Computed values

H5NBr2 in Imm2, at 6 GPa
functional: r2SCAN+D3(BJ)
cell volume per atom: 12.4 Å3/atom

AsIn$_6$NP$_4$ in R3, -1% (0001) biaxial strain
functional: SevenNet-l3i5+D3(BJ) (machine-learned potential)
cell volume per atom: 23.5 Å3/atom

AgGaW in P4/nmm
functional: r2SCAN+SOC
cell volume per atom: 16.1 Å3/atom

Cu$_2$HfNa$_2$Te$_4$ in C2/m
functional: BEEF-vdW
cell volume per atom: 26.3 Å3/atom

ordered Si$_{0.5}$Ge$_{0.5}$O$_2$ in I$\bar{4}$, 1:1 superlattice
functional: rigid-ion Morse (force field)
remark: doubtful
cell volume per atom: 18.9 Å3/atom

CaGeNi in P4/nmm
functional: WC
cell volume per atom: 18.6 Å3/atom

CsPbBr3 in R-3c, +1.5% biaxial strain in the (0001) plane
functional: HSE06
cell volume per atom: 41.9 Å3/atom
observed: unstrained CsPbBr3 (Pnma): volume = 39.66 Å³/atom (293 K, diffraction)

3R-TaS2 in R3m
functional: optB88-vdW
cell volume per atom: 19.5 Å3/atom
observed: TaS2 (Fmm2): volume = 35.06 Å³/atom (diffraction)

ordered In$_{0.5}$Ga$_{0.5}$Sb in Pmn2$_1$
functional: PBEsol
cell volume per atom: 31.5 Å3/atom

TiMo5AlAg in Pmm2
functional: PET-MAD-S 1.6 (machine-learned potential)
cell volume per atom: 15.5 Å3/atom

BiNa$_2$O$_4$Y in P2/m, at 7.5 gigapascals
functional: SevenNet-l3i5 (machine-learned potential)
cell volume per atom: 13.6 Å3/atom

MgSe$_3$Zn$_2$ in I$\bar{4}$m2, -3% (001) biaxial strain
functional: r²SCAN
cell volume per atom: 23.2 Å3/atom

S$_2$Zr in P6$_3$mc
functional: PET-OMat-S+D3(BJ) (machine-learned potential)
cell volume per atom: 22.0 Å3/atom

GeLi$_2$SSe$_2$ in Cmc2$_1$
functional: HISS
cell volume per atom: 22.4 Å3/atom

BrLuMoO$_4$ in P$\bar{1}$, uniaxial strain ε = +1.6% along [001]
functional: PET-OMAD-S (machine-learned potential)
cell volume per atom: 17.6 Å3/atom

ZrPtGe in F-43m, at 1.5 GPa
functional: LDA
cell volume per atom: 18.8 Å3/atom
observed: ZrPtGe (Pnma) at ambient pressure: volume = 16.91 Å³/atom (295 K, diffraction)